| formula | symmetry | system | theory | V/N [Å³/atom] | measured |
|---|---|---|---|---|---|
| rhombohedral Ga4SbP4As | R3m | - | DFT (LDA) | 22.1 | - |
| hexagonal GeSnO4 | P6_3mc | - | DFT-r2SCAN | 24.4 | - |
| ScOs2 | P63/mmc | - | PET-MAD-S 1.6 (machine-learned potential) | 16.5 | - |
| cubic Ca3Au8 | Im-3m | at 1.5 GPa | DFT-PBEsol | 21.4 | - |
| cubic PdTe2 | Pa-3 | at 1 GPa | PET-MAD-S 1.6 (machine-learned potential) | 24.9 | PdTe2 (P-3m1) at ambient pressure: volume = 23.90 Å³/atom (113 K, diffraction) |
| SnSi2CGe2 | P3m1 | - | DFT-PBE | 20.2 | - |
| hexagonal Ti2MoAlC2 | P6_3mc | - | PET-OMat-S (machine-learned potential) | 12.5 | - |
| bismuthinite (Bi2S3) | Pnma | - | r2SCAN+rVV10 | 25.0 | volume = 25.35 Å³/atom (diffraction) |
| MgAu2SnSe4 | C2/m | - | DFT-PBEsol | 22.6 | - |
| ScGaN2 | P4/mmm | - | DFT-PBE | 10.8 | - |
| orthorhombic HfTi3Se5O3 | Pmm2 | - | DFT-PBEsol | 18.7 | - |
| Pr3ZnC | Pm-3m | - | SevenNet-l3i5 (machine-learned potential) | 27.0 | - |
| Pb3STe2 | I4/mmm | - | DFT-PBEsol | 30.9 | - |
| hcp Ru | P63/mmc | - | DFT-PBEsol | 13.3 | volume = 13.55 Å³/atom (diffraction) |
| tetragonal Sr2TiSnO6 | P4/mmm | - | DFT-PBEsol | 12.6 | - |
| orthorhombic PtNiCu2Al4 | Pmmm | - | PET-OMat-S (machine-learned potential) | 13.4 | - |